Calculated properties

| Compound | Space group | Case | Theory | Average volume per atom [Å^3/atom] | measured |
|---|---|---|---|---|---|
| Ta4ZnC2P | P-6m2 | - | MS-B86bl | 13.9 | - |
| InP | - | - | Vashishta (force field) | 25.3 | volume 25.41 Å³/atom (diffraction) |
| CaGe2Al2 | P4/nmm | - | r²SCAN | 21.0 | CaGe2Al2 (P-3m1): volume 21.68 Å³/atom (293 K, diffraction) |
| PbTi4O9 | C2 | - | GGA-PBEsol | 13.5 | - |
| BaSrO4 | Pmmn | 2:2 superlattice | MACE-MPA-0 (machine-learned potential) | 17.3 | - |
| InB4N5 | Imm2 | - | SCAN+rVV10 | 7.3 | - |
| Ag2CdGeTe2Se2 | C2 | biaxially strained by +0.75% in the (100) plane | HSE | 29.5 | - |
| Ca3SiO5 | P-43m | - | rigid-ion Morse (force field) | 14.0 | Ca3SiO5 (Cm): volume 13.36 Å³/atom (diffraction) |